MoRuN2 (P63/mmc), (11-20) surface, 5.7 Å film by DFT (PBEsol) → mean distance to the nearest neighbour 2.020 Å, distance between the film's outermost nuclei 4.243 Å, shortest distance between two atoms 1.991 Å
AgNO2 (Imm2), 2D slab, 3 layers by PBE+D3(BJ) → calculated band gap 0.7 eV
ordered Sc0.75In0.25N (P2/c) by HSEsol → calculated widest gap near the Fermi level 2.143 eV, calculated gap between filled and empty levels 2.143 eV
ordered RbCaAs0.5Sb0.5 (P4mm), Ba_Rb (next to 4 As, 4 Ca, 4 Rb and 2 Sb), under +1.5% of biaxial strain in the (001) plane, 25% Ba by DFT (PBEsol) → lattice constant a 5.292 Å, lattice constant c 8.019 Å, mean distance from the doped site to its 14 nearest neighbours 4.019 Å, change in volume per atom -0.381 %
AgCu7O4 (R-3m), neutral V_Cu (site 2 of 3), 24-atom cell, from the pure elements by PET-OMat-S (machine-learned potential) → formation energy 0.3 eV
GeSb2Se4 (R3m) by r²SCAN+rVV10 → calculated band gap 0.4 eV
rocksalt ThN (Fm-3m), (001) facet, 12.8 Å film by r2SCAN meta-GGA → surface energy 1.3 J/m²
Mo3CrN4 (P-6m2), (11-20) surface, 4.2 Å film by r2SCAN meta-GGA (remark: doubtful) → density of states within about 0.2 eV of the Fermi level 0.435 states/eV per atom
Si2CO6 (C2), Sb_Si, 25% Sb by DFT (PBE) → net spin moment of the cell 1 μB, largest spin moment on one atom 0.205 μB
ordered Zr0.5Ti0.5S2 (P21/m), (010) facet, 3.7 Å film by r2SCAN meta-GGA (remark: doubtful: it includes the strain energy of another functional's geometry) → surface energy 0.2 J/m²
ordered Al0.5Ga0.5F3 (P4/mmm) by PET-MAD-S 1.6 (machine-learned potential) → volume 12 Å³ per atom
HfSSe (P3m1), Bi substituting for S, under +1.5% of biaxial strain in the (0001) plane, 1 in 9 by DFT-LDA → substitution energy 3.2 eV
BAs (P3m1), 2D slab, 1 layer by HSE06@PBE → calculated smallest direct gap 1.192 eV; vs observed: bulk BAs (zinc blende, F-43m): smallest direct gap = 4.12 eV (300 K, spectroscopic ellipsometry)
ordered GeS0.2Se0.4Te0.4 (Cm), (010) facet, 4.0 Å film by HSEsol → calculated band gap 1.9 eV
LiAg3C2O6 (P1) by DFT (PBEsol) → volume 12 Å³ per atom
GeSi9 (R3m), neutral Si vacancy (site 1 of 9), 30-atom cell by DFT-LDA → mean outward shift of the defect site's first shell of neighbours -0.349 Å, largest shift of a host atom 0.626 Å
wurtzite ZnS, (11-20) facet, 7.6 Å film by DFT (PBEsol) → surface energy 0.5 J/m²
ordered In0.5Ga0.25Al0.25Sb (R3m), neutral V_In (site 1 of 2), 32-atom cell by DFT (PBE) → mean outward shift of the defect site's first shell of neighbours -0.385 Å, largest shift of a host atom 0.403 Å
scheelite-type PbWO4 (I41/a), (001) facet, 11.9 Å film by DFT (PBE) (remark: doubtful: it includes the strain energy of another functional's geometry) → surface energy 0.3 J/m²
Ti3Cu2Al (Pmmn), (010) facet, 8.3 Å film by r2SCAN meta-GGA → density of states within about 0.2 eV of the Fermi level 0.896 states/eV per atom
Ge3N4 (I-43d), C_N, 1 in 16 by DFT (PBEsol) → substitution energy 2.5 eV
ZrTaIr2Si2 (Pmn21), (100) surface, 7.8 Å film by r2SCAN meta-GGA → work function 4.6 eV
Ru2Pt (Immm), (010) surface, 7.6 Å film by DFT (PBE) → density of states within about 0.2 eV of the Fermi level 1.472 states/eV per atom
GeSi11 (P3m1), In_Ge, 1 in 4 by DFT (PBE) (remark: doubtful: the moment doesn't fit the electron count, so bands are partly filled on this k-mesh) → calculated gap between filled and empty levels 0.000 eV
Ni3FePd5Co3 (P31m) by EAM (force field) → bulk modulus 159 GPa
ordered In0.625Al0.375P0.375Sb0.625 (Pm) by SevenNet-l3i5 (machine-learned potential) → bulk modulus 47 GPa
Bi2O2Se (I4/mmm), (101) facet, 3.7 Å film by DFT (PBEsol) → surface energy 0.4 J/m²
MnAu2 (I4/mmm), (110) facet, 9.4 Å film by DFT (PBEsol) → density of states within about 0.2 eV of the Fermi level 0.494 states/eV per atom, spin polarisation near the Fermi level -31.63 %, largest spin moment on one atom 3.877 μB
2H-SiC, (10-10) facet, 10.7 Å film, hydrogen-capped by HSE06@PBE → ionization energy 5.5 eV
LiHf2Rh4In (R-3m), neutral V_Rh (next to 4 Hf, 1 In, 3 Li and 6 Rh), 32-atom cell, from the pure elements by DFT (PBE) (remark: doubtful: it includes the strain energy of another functional's geometry) → formation energy 2.3 eV
trigonal YOF, (0001) facet, 18.8 Å film by HSE06@PBE → ionization energy 7.6 eV
ordered Hf0.25Ti0.75O2 (C222), In_Ti (site 1 of 2), 1 in 9 by r2SCAN meta-GGA → net spin moment of the cell 1 μB, largest spin moment on one atom 0.543 μB